Task: estimate the PET-OMat-S+D3(BJ) (machine-learned potential) result for a 2D form of SnSb2Se2Te2 [#160] (layer count 1).
Answer: formation enthalpy -0.19 eV atom⁻¹

Q: What does PBE give for the (110) surface plane of TiSnSe4 [#74] (5.2 Å thin film)?
A: The valence band maximum below the vacuum level is 5.50 eV.

Task: estimate the r²SCAN+rVV10 result for a 2D form of HfZr2Se6 [#162] (thickness of 2 layers).
Answer: CBM depth below vacuum 5.23 eV

Task: estimate the SevenNet-l3i5 (machine-learned potential) result for BaCl2 [P-62m].
Answer: V/N 30.4 A^3/atom
In experiments on BaCl2 (Fm-3m), the volume is 32.95 Å³/atom (diffraction).

Q: What does LDA give for a 2D form of TaNbWSe4S2 [#8] (layer count 1) (remark: doubtful)?
A: The valence band maximum below the vacuum level is 5.92 eV.

Q: What does PBE+rVV10L give for SnGe4C [#156] (remark: doubtful: it includes the strain energy of another functional's geometry)?
A: The formation enthalpy is 0.52 eV atom⁻¹.

Q: What does optB88-vdW give for a neutral Ta vacancy in TaMoS3Te [#156] (24-atom supercell, referenced to the pure elements) (remark: doubtful: it includes the strain energy of another functional's geometry)?
A: The defect formation energy is 5.27 eV.

Q: What does PBEsol give for Ru-site Mn (site 3 of 5) in Ta6NbRu5Cu2 [#6] (1 out of 10)?
A: The D(E) averaged from about 0.4 eV below to about 0.4 eV above E_F is 0.645 states/eV per atom.

Task: estimate the PBE result for Cd-site Ga in alpha-CdSO4 (1 out of 4).
Answer: lattice constant a 6.606 Å, length of lattice vector b 4.837 Å, c-axis lattice parameter 4.858 Å, doped-site bond distance d_avg, averaged over the 6 nearest neighbours 2.288 Å and volumetric strain based on volume per atom -0.759 %

Q: What does WC give for As-site Sn in KHgAs [#194] (dopant: Sn, 25%)?
A: The calculated ε(lowest unoccupied) − ε(highest occupied) is 0.000 eV.

Task: estimate the mBJ result for Mg3CdZn2O6 [#156].
Answer: calculated widest DOS gap near the Fermi level E_F 2.317 eV and calculated ε(lowest unoccupied) − ε(highest occupied) 2.317 eV

Task: estimate the PBE0@PBE result for a 2D form of InGaSe2 [#8] (thickness of 2 layers).
Answer: calculated minimum direct band gap 2.505 eV

Task: estimate the PBE result for Sn substituting for Bi in YBi2O4Cl [P4/mmm] (1 in 8).
Answer: total magnetization of the cell 0.999 μ_B

Task: estimate the PBE result for the (110) surface of Zn2SiO4 [I-42d] (12.4 Å film).
Answer: valence band maximum below the vacuum level 7.72 eV

Task: estimate the PBE+D3 result for a neutral Al-on-S antisite (next to 3 Al and 1 Li) in LiAlS2 [#156] (36 atoms/cell).
Answer: total magnetization of the cell 1 μ_B and largest atomic spin magnetic moment 0.364 μ_B

Task: estimate the revTPSS result for the (11-20) surface plane of InAlSb2 [#160] (9.1 Å thin film).
Answer: CBM depth below vacuum 3.91 eV

Q: What does PBEsol give for a neutral In vacancy in InBP2 [#160] (28 atoms/cell)?
A: The D(E) averaged from about 0.4 eV below to about 0.4 eV above E_F is 0.174 states/eV per atom.

Task: estimate the WC result for In-site Pb in Ti2InN MAX phase (1 out of 8) (remark: doubtful: it includes the strain energy of another functional's geometry).
Answer: energy of substitution 0.68 eV

Q: What does PBEsol give for the (110) surface plane of zinc-blende GaP (9.7 Å thin film)?
A: The calculated E_g is 0.90 eV.
Experimentally, bulk GaP (sphalerite, F-43m) has a band gap of 2.24 eV (298 K).

Task: estimate the r²SCAN+D3(BJ)-ATM result for O-site N in cubic perovskite SrTiO3 (1 out of 24).
Answer: total magnetization of the cell 1 μ_B and largest atomic spin magnetic moment 0.545 μ_B

Task: estimate the PBE result for GeSi2N4 [#11] (remark: doubtful: it includes the strain energy of another functional's geometry).
Answer: formation enthalpy -0.73 eV atom⁻¹

Q: What does HSEsol give for a (110) thin film of SnO2 (roughly 7 Å in thickness, outermost Sn sites occupied by Zr)?
A: The calculated minimum direct band gap is 3.306 eV.

Task: estimate the PBE result for ZrRuO4 [#65].
Answer: calculated ε(lowest unoccupied) − ε(highest occupied) 0.000 eV

Task: estimate the PBE result for a neutral Ge vacancy (site 1 of 3) in Ge3Si5 [#6] (32 atoms/cell) (remark: doubtful).
Answer: total magnetization of the cell 0.331 μ_B and largest atomic spin magnetic moment 0.028 μ_B

Task: estimate the PBEsol result for the (11-20) surface plane of SnCSi6 [#160] (11.3 Å thin film).
Answer: vacuum work function 4.28 eV

Task: estimate the PBE result for the (100) surface plane of Ti2Ni2GeSi [#31] (3.6 Å thin film).
Answer: CBM depth below vacuum 4.06 eV

Q: What does PET-OMat-S+D3(BJ) (machine-learned potential) give for InGaAl4As4Sb2 [#8]?
A: The formation enthalpy is -0.23 eV atom⁻¹.

Task: estimate the PBEsol result for the (010) surface plane of AgCuSnSe3 [#8] (8.3 Å thin film).
Answer: surface formation energy 0.32 J/m2

Q: What does PBEsol give for Ta substituting for Ti in Ruddlesden–Popper Sr3Ti2O7 [I4/mmm] (1 in 4)?
A: The lattice constant a is 3.931 Å, the c-axis lattice parameter is 20.32 Å, the doped-site bond distance d_avg, averaged over the 6 nearest neighbours is 1.979 Å and the volumetric strain based on volume per atom is 2.419 %.

Task: estimate the LDA result for a neutral Mo vacancy (site 3 of 3) in WMo3S3Te5 [#8] (24-atom supercell, referenced to the pure elements) (remark: doubtful: it includes the strain energy of another functional's geometry).
Answer: defect formation energy 4.59 eV

Task: estimate the r2SCAN result for the (10-10) surface of TaMn2 [P63/mmc] (8.2 Å film) (remark: doubtful: it includes the strain energy of another functional's geometry).
Answer: surface formation energy 3.44 J/m2

Task: estimate the PBEsol result for ScAlIn2O6 [#146].
Answer: V/N 11.3 A^3/atom